First-principles data

1. Ba2 Nb1 O7 Ta1 [Cm]: MACE-MPA-0+D3(BJ) (machine-learned potential) Debye temperature from elastic constants 235.9 K
2. Nb5 Zn1 [Cmmm]: DFT (PBEsol) Debye temperature from elastic constants 326.4 K
3. Bi1 Ge1 Y1 [Cmcm]: DFT (PBEsol) Debye temperature from elastic constants 252.8 K
4. Mo3 Ti1 [P4/mmm]: DFT (PBEsol) Debye temperature from elastic constants 404.6 K
5. As3 Ga3 In1 Sb1 [Pm]: DFT (PBEsol) Debye temperature from elastic constants 272.5 K
6. F8 Hg3 Sr1 [Pm-3m]: DFT-LDA Debye temperature from elastic constants 248.3 K
7. As1 La1 O1 Zn1 [R-3m]: DFT (PBEsol) Debye temperature from elastic constants 330.6 K
8. Ag2PbCl4 [C2/m]: WC Debye temperature from elastic constants 122.1 K
9. Mg1 S3 Te2 Zn4 [Cm]: SevenNet-0 (machine-learned potential) Debye temperature from elastic constants 229.7 K
10. In2Ga2PSb3 [Cm]: DFT (PBEsol) Debye temperature from elastic constants 242.6 K
11. S4 Si1 Sn1 [I-4]: DFT-LDA Debye temperature from elastic constants 238.4 K
12. Bi2 Hf1 O6 Pb1 [R3]: DFT (PBEsol) Debye temperature from elastic constants 157.9 K
13. B1 Cu2 Ga1 S4 [I-4]: DFT (PBEsol) Debye temperature from elastic constants 442.2 K
14. Au1 Pb1 [P21/m]: DFT (PBEsol) Debye temperature from elastic constants 118.3 K
15. K2 Rb1 S6 Sc3 [Cm]: DFT (PBEsol) Debye temperature from elastic constants 373.7 K
16. Mg1 Pt2 Si2 [C2/m]: HSE06 hybrid DFT Debye temperature from elastic constants 339.4 K
17. Al1 K1 S4 Zn2 [I-42m]: PET-MAD-S 1.6 (machine-learned potential) Debye temperature from elastic constants 266.6 K
18. CaLa2Ru [R-3m]: DFT (PBEsol) Debye temperature from elastic constants 154.9 K
19. WC-type molybdenum phosphide: DFT (PBEsol) Debye temperature from elastic constants 604.0 K [observed: Debye temperature 573 K (hexagonal WC-type, single crystal, calorimetric, specific heat)]
20. Al4 In2 N5 P1 [P3m1]: DFT (PBEsol) Debye temperature from elastic constants 502.1 K
21. Ca2 Sb2 Sr1 [P-3m1]: DFT (PBEsol) Debye temperature from elastic constants 212.4 K
22. In6 P1 Sb1 Te4 [C2/m]: r2SCAN meta-GGA Debye temperature from elastic constants 215.1 K
23. As1 Ba1 Lu1 O6 Sr1 [F-43m]: BLYP Debye temperature from elastic constants 460.5 K
24. hcp Ru [P63/mmc]: DFT (PBEsol) Debye temperature from elastic constants 583.0 K [observed: Debye temperature 580 K (A3)]